First-principles data

According to AM05, silver titanium chloride (Ag<sub>2</sub>TiCl<sub>6</sub>) (space group R-3) (remark: doubtful) has a CBM effective mass of 1.74 mₑ.
At the N12 level, 4H-SiC shows a calculated band gap E<sub>g</sub> of 2.29 eV. Measurements on it find a band gap of 3.27 eV (4H).
At the PET-OMat-S (machine-learned potential) level, sodium gallium oxide (NaGaO<sub>2</sub>) (space group R-3m) (+1% biaxial strain in the (0001) plane) shows a frequency of the lowest Γ-point optical mode (negative values denote imaginary frequencies) of 158.1 cm-1.
At the HSE06 level, ordered Ga<sub>0.4</sub>Al<sub>0.6</sub>P (space group C2) (on the lattice of Ga2Al3As5) shows a calculated band gap E<sub>g</sub> of 2.49 eV.
At the PBEsol level, ThCr2Si2-type LaCo<sub>2</sub>P<sub>2</sub> (space group I4/mmm) shows an electronic density of states near the Fermi level (within about 0.2 eV) of 0.759 states/eV per atom, a DOS spin polarization near E<sub>F</sub> of 32.56 % and a maximum local spin moment of 0.287 Bohr magnetons. In experiments on it, the ordered moment is 0.46 μB (single crystal, for Co, 2 K, spontaneous magnetisation per Co).
At the r2SCAN level, TiSiC<sub>2</sub> (space group P6<sub>3</sub>mc) shows a C13 of 122.5 GPa, a C33 of 277.3 GPa, a C44 of 61.19 GPa, an isotropic Poisson ratio (VRH) of 0.302, a polycrystalline longitudinal elastic wave velocity v<sub>l</sub> of 9.249 km/s and a transverse acoustic velocity v<sub>T</sub> in polycrystalline form of 4.923 km/s.
At the PBEsol level, barium palladium oxide (BaPdO<sub>3</sub>) (space group P6<sub>3</sub>22) (remark: without LO-TO splitting) shows an ω<sub>max</sub>(Γ) of 605 cm-1.
At the r2SCANh level, ordered In<sub>0.5</sub>Ga<sub>0.5</sub>N (space group P3m1) (-3% uniaxial strain along [0001], other dimensions held) shows a calculated band gap E<sub>g</sub> of 1.58 eV. Experiment gives In0.5Ga0.5N (alloy, wurtzite, P63mc) a band gap of 1.75 eV (film, 295 K, optical absorption).
At the r2SCAN level, intermetallic Ta<sub>3</sub>AgAu<sub>2</sub> (space group C2/m) shows a calculated band gap E<sub>g</sub> of 0.00 eV.
At the LDA level, TiPt3 (space group I4/mmm) shows a volume of 14.5 Å³ per atom. Measurements on TiPt3 (P-3m1) find a volume of 14.61 Å³/atom (diffraction).
According to MACE-MPA-0 (machine-learned potential), TiHfSb (space group I4mm) (remark: without LO-TO splitting) has an ω<sub>max</sub>(Γ) of 198 cm-1.
At the r2SCAN level, lithium scandium bismuth telluride (Li<sub>2</sub>ScBiTe<sub>4</sub>) (space group P2/m) shows a volume of 28.2 Å³ per atom.